Within DFT (PBEsol), a (10-10) slab of CsVI3 (P6_3/mmc, no. 194) (6.9 Å thick) (remark: not the ground state) is found to have a γ_surf of 0.1 J/m2.
A neutral C monovacancy (next to 5 Nb and 1 Ta) in TiNb4TaC6 (P1, no. 1) (36-site supercell) was studied in HSE12s, where its average DOS within approximately ±0.4 eV of the Fermi level equals 0.278 states/eV per atom.
A sheet of SnGeSe4 (C2/c) (2 layers) was studied in HSE06+D3, where its calculated lowest direct bandgap equals 1.080 eV.
A neutral Li self-interstitial in CsLiMnTe2 (I-4m2, no. 119) (45-atom host supercell, chemical potentials taken from the elemental phases) was studied in r2SCAN meta-GGA (remark: not the ground state), where its E_f equals 0.5 eV.
The (110) surface of TiNbCN (I41md) (9.2 Å film) was studied in r2SCAN meta-GGA, where its WF equals 3.4 eV.
Zr2Sn (P4/nmm, no. 129) was studied in r2SCAN+rVV10, where its average DOS within approximately ±0.2 eV of the Fermi level equals 0.721 states/eV per atom.
A neutral Zr-on-Bi antisite defect in HfZrBi (I4mm, no. 107) (27-site supercell) was studied in OFR2, where its average DOS within approximately ±0.4 eV of the Fermi level equals 0.832 states/eV per atom.
Within HSE06 hybrid DFT, MoSiGe (P3_212, no. 153) is found to have a median energy of optical transitions of 3.309 eV.
P substituting for O (site 2 of 4) in LaVO4 (P21/c) (1 in 16) was studied in rVV10+U, where its calculated largest eigenvalue gap in the neighborhood of the Fermi level equals 1.399 eV and its calculated energy of the lowest unoccupied state relative to the highest occupied state equals 1.399 eV. Experimentally, undoped LaVO4 (monoclinic monazite, P21/c) has a band gap of 3.5 eV (powder).
A (110)-oriented film of WIr (thickness t ≈ 8 Å) was studied in r2SCAN meta-GGA, where its average DOS within approximately ±0.2 eV of the Fermi level equals 0.798 states/eV per atom.
AgClBr2 (C2/m, no. 12) was studied in GFN1-xTB (tight binding), where its average volume per atom equals 29 Å³ per atom.
Within HSE06 hybrid DFT, the (010) surface of Ca2GaGeAs (P21/m) (4.1 Å film) (remark: doubtful: it includes the strain energy of another functional's geometry) is found to have a γ_surf of 0.6 J/m2.
A (010) slab of CsVCl6 (C2/m, no. 12) (10.3 Å thick) was studied in HSE03, where its calculated lowest direct bandgap equals 1.687 eV.
A (100) slab of TaW4 (I4/m, no. 87) (10.7 Å thick) was studied in EAM (force field), where its γ_surf equals 2.8 J/m2.
Within DFT-LDA, a (11-20) slab of RbAu3Si (R3m, no. 160) (17.0 Å thick) (remark: doubtful: it includes the strain energy of another functional's geometry) is found to have a γ_surf of 0.7 J/m2.
Within r2SCAN meta-GGA, the (110) surface of TaRu (Cmmm) (9.0 Å film) is found to have a γ_surf of 2.2 J/m2.
A neutral Bi interstitial in Bi2SbSe3 (P-3m1) (36-atom cell, from the pure elements) was studied in TM (remark: doubtful: it includes the strain energy of another functional's geometry), where its E_f equals 1.8 eV.
Within HSE06 hybrid DFT, a (11-20) slab of Zr2Ni3Sn2 (R3m, no. 160) (8.7 Å thick) is found to have a WF of 4.1 eV.
Within HSE06 hybrid DFT, a Cd atom occupying an Al lattice site (3-fold site) in D011 NiAl3 (1 of 24 replaced) is found to have an energy of substitution of 1.1 eV.
Sc6Te5 (C2/m, no. 12) was studied in DFT (PBEsol), where its E_f equals -1.0 eV per atom.
Within HSE06 hybrid DFT, a neutral Sr monovacancy in Sr3LaFe4O12 (Im-3m, no. 229) (40-site supercell) (remark: doubtful) is found to have a spin polarisation near the Fermi level of 99.42 % and a M_tot per cell of 32 Bohr magnetons.
Neutral H at an interstitial site in UNi5 (F-43m, no. 216) (24-site supercell, μ_Ni at the Ni-rich limit) was studied in SevenNet-l3i5 (machine-learned potential), where its E_f equals 0.0 eV.
A (11-20) slab of LaZrSbO6 (P312, no. 149) (10.8 Å thick) was studied in HSE06 hybrid DFT, where its ionisation energy equals 7.8 eV.
Mg2Pd5Ag3Au2 (Cm, no. 8) was studied in DFT (PBEsol), where its average volume per atom equals 16 Å³ per atom.